Computed values

1. TaSiC<sub>2</sub> (No. 160): DFT-PBE lattice constant a 3.212 Å, lattice constant c 16.70 Å
2. Pd<sub>3</sub>P<sub>2</sub>S<sub>8</sub> (No. 164), indium dopant on a palladium site, doped with 16.7% indium: PBE+D2 theoretical widest gap near the Fermi level 0.399 eV, theoretical gap between filled and empty levels 0.000 eV [expt.: undoped Pd3P2S8 (P-3m1): band gap 2.12 eV]
3. ordered Si<sub>0.875</sub>Ge<sub>0.125</sub> (No. 215): Tersoff (force field) shear modulus (Hill average) 53.00 GPa, Young's modulus (Hill average) 134.0 GPa, energy of mixing from Ge and Si in the Fd-3m structure 3.062 meV/atom, Poisson's ratio (Hill average) 0.264, Vickers hardness (empirical estimate) 8.002 GPa, longitudinal speed of sound in a polycrystal 7.760 km/s
4. Fe<sub>3</sub>Co<sub>2</sub> (No. 166): DFT (LDA) volume 10.6 Å³ per atom